compound & symmetry & functional & remark & result & lab value \\
\hline
RhCo2Ag & P3m1 & PET-OMat-S (machine-learned potential) & - & c44 45.58 GPa; ν_VRH 0.322; longitudinal wave velocity of the polycrystalline aggregate 4.939 km/s; v_t (polycrystal) 2.531 km/s; Debye temperature derived from elastic moduli 354.1 K & - \\
FeTe2 & P-3m1, no. 164 & PBE & not the ground state & DOS within ~0.2 eV of E_F 1.150 states/eV per atom; ⟨v_F⟩ 2.220 10⁵ m/s; spin polarization P close to the Fermi level -68.84 %; highest spin magnetic moment among all atomic sites 1.533 μ_B & - \\
PtSi & P63mc & PET-MAD-S 1.6 (machine-learned potential) & doubtful: it relaxed to a cell whose proportions differ from the given one's by over 8% & formation enthalpy -0.38 eV atom⁻¹ & PtSi (Pnma): formation enthalpy = -120 kJ/mol (298.15 K) \\
TlVOF3 & P21, no. 4 & PBE+U & - & highest spin magnetic moment among all atomic sites 1.070 μ_B & - \\